Formula & Symmetry & System & Theory & Remark & V/N [A^3/atom] & observed \\
\hline
Al₂NP & R3m & (10-10) biaxial strain, ε = +0.8% & r2SCAN+D3(BJ) & - & 15.0 & - \\
Zr₂CuSb₃ & P-4m2 & (001) biaxial strain, ε = -1% & DFT-LDA & - & 20.9 & unstrained Zr2CuSb3 (P-4m2): volume 22.51 Å³/atom (diffraction) \\
Kr & P6₃/mmc & - & r2SCAN+D3(BJ) & doubtful: two programs disagree under rev-vdW-DF2 & 44.7 & - \\
Bi₄La₂O₉ & C2 & - & MACE-MPA-0 (machine-learned potential) & - & 17.4 & - \\
HfZrTi2S4Se4 & C2/m & at 2 GPa & GFN1-xTB (tight binding) & doubtful: it relaxed to a cell whose proportions differ from the given one's by over 8% & 19.8 & - \\
PbSnMo₆ & Pm-3 & - & PET-OMAD-S (machine-learned potential) & - & 16.5 & - \\
Pb3HgS4 & P4/mmm & - & DFT-LDA & - & 24.1 & - \\
Mn₂BaPSb & I4mm & - & MACE-MPA-0 (machine-learned potential) & - & 21.3 & - \\